First-principles data

Co2OS in No. 160 by DFT (PBE) -> ΔHf -0.25 eV atom⁻¹
Ge2ZrTiO6 in No. 99 by RPBE -> conduction-band effective mass 0.44 m₀
CuInOS in No. 25 by DFT (PBE) -> near-Fermi-level density of states (DOS, window half-width ≈ 0.2 eV) 0.192 states/eV per atom, average electron speed at the Fermi level 2.215 10⁵ m/s
ZrN in No. 194, under biaxial strain of +3% in the (0001) plane, other dimensions fixed by r2SCAN meta-GGA (remark: doubtful) -> average electron speed at the Fermi level 4.471 10⁵ m/s
Ba3Ru2O7 in No. 139, in the unit cell of Sr3Ru2O7 by r2SCAN meta-GGA -> net magnetic moment μ 0.35 μB per atom
TiSiO4 in No. 164, in the unit cell of GeSiO4 by DFT (PBE) -> nearest-neighbor distance averaged over all atoms 1.658 angstrom, average distance from the Ti site to its 4 nearest neighbors 1.742 angstrom
P2WO8 in No. 58 by PET-OMat-S (machine-learned potential) -> bulk modulus K 101 GPa
FePd in No. 166 by PET-OMat-S (machine-learned potential) -> ΔHf 0.00 eV atom⁻¹
TeSO6 in No. 148, at a pressure of 1.5 GPa by PET-MAD-S 1.6 (machine-learned potential) -> atomic volume 9.4 Å³ per atom
Al5P2As3 in No. 119, uniaxially strained by +1% along [100] by DFT (PBEsol) (remark: without LO-TO splitting) -> ω_max(Γ) 441 cm-1
rutile TiO2 in No. 136 by DFT-LDA -> theoretical VBM–CBM gap 1.81 eV [experimental value: band gap = 3.0 eV (rutile, direct)]
Mg2SSe in No. 156, uniaxial strain ∥ [0001]: +2%, transverse dimensions constant by DFT (PBEsol) (remark: without LO-TO splitting) -> ω_max(Γ) 321 cm-1
β-Co by SevenNet-l3i5 (machine-learned potential) -> atomic volume 10.9 Å³ per atom [experimental value: volume = 11.13 Å³/atom (diffraction)]
NaLi5P2 in No. 156 by PET-OMAD-S (machine-learned potential) -> atomic volume 15.9 Å³ per atom
La3Pb7 in Cmmm by DFT (PBE) -> near-Fermi-level density of states (DOS, window half-width ≈ 0.2 eV) 0.548 states/eV per atom
Mg2CdZnSe4 in R-3m by r2SCAN0 -> theoretical VBM–CBM gap 2.41 eV